Compound; Space group; Case; Functional; Remark; Result; measured
hexagonal WC (tungsten carbide); #194; -; MACE-MPA-0 (machine-learned potential); -; volume per atom 10.4 Å^3/atom; WC (P-6m2): volume 10.38 Å³/atom (diffraction)
rhombohedral ScCr2AlO6 (scandium chromium aluminum oxide); #146; uniaxial strain ε = -0.8% along [0001]; HSE06 hybrid DFT; -; magnetization M 0.60 μB/atom; -
cubic intermetallic Ir7Ga; #225; -; HSE06 hybrid DFT; -; wavenumber of the lowest-lying optical phonon at the Brillouin zone centre (negative if imaginary) 88.45 cm^-1; -
rhombohedral ordered InAs0.75Sb0.25; #160; -; DFT (PBEsol); -; formation energy from the elements -0.15 eV atom⁻¹; -
SnSi7; P-4m2; on the lattice of GeSi7; r2SCAN meta-GGA; without LO-TO splitting; ω_max(Γ) 528 cm^-1; -
rhombohedral ordered Cd0.25Hg0.75S0.5Te0.5; #160; uniaxial strain ε = +2% along [1-100]; DFT (PBEsol); -; volume per atom 30.0 Å^3/atom; -
tetragonal Cu2AgPS4; #121; -; PBE0; -; calculated band-gap energy 3.35 eV; -
NiAg; Pmma; spins ferromagnetic; DFT-LDA; -; "electronic density of states near the Fermi level (within about 0.4 eV) 1.488 states/eV per atom; degree of spin polarisation around EF -36.26 %; max. atomic spin moment ms 0.286 μ_B"; -